Within LDA, Zr3Nb3Ir2 [Pmm2] (remark: doubtful: it includes the strain energy of another functional's geometry) is found to have a formation energy of -0.4 eV/atom. Within SevenNet-0 (machine-learned potential), Ta4IrCu3 [Pmmm] is found to have a formation energy of 0.0 eV/atom. KBaP [F-43m] was studied in HSE06, where its formation energy equals -0.8 eV/atom. Ba4Mg3Al [P4/mmm] was studied in AM05, where its formation energy equals 0.0 eV/atom. Within OFR2, Sc6ZnS2 [P-62c] (remark: doubtful: it includes the strain energy of another functional's geometry) is found to have a formation energy of -0.9 eV/atom. Within r2SCAN+rVV10, PbZnSe2 [Pmmn] is found to have a formation energy of -0.6 eV/atom. Within r2SCAN, Pt2FeCo [Imm2] is found to have a formation energy of -0.2 eV/atom. Within r2SCAN, Ti3Mo5 [P4/mmm] is found to have a formation energy of -0.1 eV/atom. Within PBEsol, TaWSi [P-62m] is found to have a formation energy of -0.5 eV/atom. KBaGeO3F [P-6m2] was studied in PBEsol, where its formation energy equals -2.2 eV/atom. Within r2SCAN, Be2PbS3 [P-3m1] is found to have a formation energy of -0.5 eV/atom. WRu6Ti5 [Cmmm] was studied in optB86b-vdW (remark: doubtful: it includes the strain energy of another functional's geometry), where its formation energy equals -0.6 eV/atom. Within SevenNet-0 (machine-learned potential), CaTi2O5 [P-1] is found to have a formation energy of -3.1 eV/atom. Within PBEsol, Ca2As2O7 [P-1] is found to have a formation energy of -2.1 eV/atom. ordered Hg0.5Zn0.5Se [Pmc21] was studied in PET-OMAD-S (machine-learned potential), where its formation energy equals -0.4 eV/atom. TaW3S5Te3 [P3m1] was studied in rMS-RPBEl (remark: doubtful: it includes the strain energy of another functional's geometry), where its formation energy equals -0.5 eV/atom. Within optB88-vdW, C6H8Cl4Hg2N2 [P-1] (remark: doubtful: it includes the strain energy of another functional's geometry) is found to have a formation energy of -0.3 eV/atom. Within MS2, ordered Li2Si0.5Ge0.5S3 [P1] (remark: doubtful: it includes the strain energy of another functional's geometry) is found to have a formation energy of -1.1 eV/atom. Within r2SCAN, Sc4In3Se [Cmmm] is found to have a formation energy of -0.7 eV/atom. Within r2SCAN, V3NbFe2 [P4/mmm] (remark: doubtful) is found to have a formation energy of 0.0 eV/atom. Within MS0, Ba2IrScO6 [Fm-3m] is found to have a formation energy of -2.6 eV/atom. Ba2AuN [R-3m] was studied in r2SCAN, where its formation energy equals -0.7 eV/atom. LaAgBiF [P4/nmm] was studied in r2SCAN, where its formation energy equals -1.9 eV/atom. ordered Cs0.5Rb0.5Na2As [Pmm2] was studied in WC, where its formation energy equals -0.4 eV/atom. PtSbSe [P213] was studied in r2SCAN, where its formation energy equals -0.5 eV/atom. Within PBEsol, Pd5Si [P-62m] is found to have a formation energy of -0.3 eV/atom. YPd2Zn [Pmma] was studied in PBEsol, where its formation energy equals -0.7 eV/atom. Within LDA, ScTi3Bi2P2 [P3m1] is found to have a formation energy of -0.9 eV/atom. Within SCAN+rVV10, SmB5C [P4mm] is found to have a formation energy of -0.3 eV/atom. Within r2SCAN, ZnAs2 [I4122] is found to have a formation energy of -0.1 eV/atom. When ZnAs2 (P21/c) is measured, the formation enthalpy is -73.61 kJ/mol, or -0.2543 eV/atom (emf of a molten-salt cell). Within HSE06, Be2SnGeAs4 [I-4] (remark: doubtful: it includes the strain energy of another functional's geometry) is found to have a formation energy of -0.3 eV/atom. TaCoNiGa [F-43m] was studied in PBEsol, where its formation energy equals -0.4 eV/atom.